DFT results

PET-OMat-S (machine-learned potential) gives MoP2 (P6/mmm) an E$_f$ of 0.44 eV atom⁻¹.
vdW-DF-cx gives CuAu-type IrNb an E$_f$ of -0.56 eV atom⁻¹.
GGA-PBEsol predicts that Al$_3$Cu$_2$Ni (P4/mmm, #123) has an E$_f$ of -0.37 eV atom⁻¹.
r²SCAN predicts that Al$_2$GaNP$_2$ (P3m1, #156) has an E$_f$ of -0.59 eV atom⁻¹.
r²SCAN predicts that Pt3Ga (I4/mcm) has an E$_f$ of -0.48 eV atom⁻¹. In experiments on Pt3Ga (Pm-3m), the formation enthalpy is -165 kJ/mol (powder, direct synthesis calorimetry at 1373 K).
GGA-PBEsol predicts that MgZnSe2 (P63mc) has an E$_f$ of -0.92 eV atom⁻¹.
GGA-PBEsol gives Ti4CN3 (Pm-3m) an E$_f$ of -1.73 eV atom⁻¹.
PET-MAD-S 1.6 (machine-learned potential) gives BAlN$_2$ (P3m1, #156) an E$_f$ of -1.11 eV atom⁻¹.
GGA-PBEsol predicts that Bi$_2$Mg$_2$Sr (P-3m1, #164) has an E$_f$ of -0.62 eV atom⁻¹.
r²SCAN gives RhNb (P4/mmm, #123) an E$_f$ of -0.45 eV atom⁻¹.
PET-OMat-S (machine-learned potential) predicts that In$_2$ScGaN$_4$ (I-4m2, #119) has an E$_f$ of -0.30 eV atom⁻¹.
GGA-PBE predicts that Ga$_3$N$_2$P (P3m1, #156) (remark: doubtful: it includes the strain energy of another functional's geometry) has an E$_f$ of -0.24 eV atom⁻¹.
r²SCAN predicts that KLaS2 (R-3m) (remark: doubtful: it includes the strain energy of another functional's geometry) has an E$_f$ of -2.22 eV atom⁻¹.
GGA-PBE predicts that Na$_4$I$_3$Cl (Pm-3m, #221) has an E$_f$ of -1.45 eV atom⁻¹.
GGA-PBEsol predicts that Al$_3$PN$_2$ (P3m1, #156) has an E$_f$ of -0.90 eV atom⁻¹.
PET-OMAD-S (machine-learned potential) gives InAl2P3 (I-4m2) an E$_f$ of -0.44 eV atom⁻¹.
GGA-PBE gives AuCu2In (P-3m1) an E$_f$ of 0.12 eV atom⁻¹.
PET-OMAD-S (machine-learned potential) predicts that Na$_4$I$_3$Br (Pm-3m, #221) has an E$_f$ of -1.43 eV atom⁻¹.
DFT-LDA predicts that MgCdS$_2$ (P3m1, #156) has an E$_f$ of -1.11 eV atom⁻¹.
DFT-LDA gives VHf$_2$N$_3$ (P-3m1, #164) (remark: doubtful) an E$_f$ of -1.95 eV atom⁻¹.
rSCAN predicts that MoSi$_3$C$_4$ (P3m1, #156) has an E$_f$ of -0.06 eV atom⁻¹.
PET-OMat-S (machine-learned potential) predicts that half-Heusler TaCoSn (F-43m) has an E$_f$ of -0.27 eV atom⁻¹.
GGA-PBEsol gives SnNaSi (P4/nmm, #129) an E$_f$ of 0.07 eV atom⁻¹.
DFT-LDA predicts that B$_3$N$_2$Sb (I-4m2, #119) (remark: doubtful: it includes the strain energy of another functional's geometry) has an E$_f$ of -0.17 eV atom⁻¹.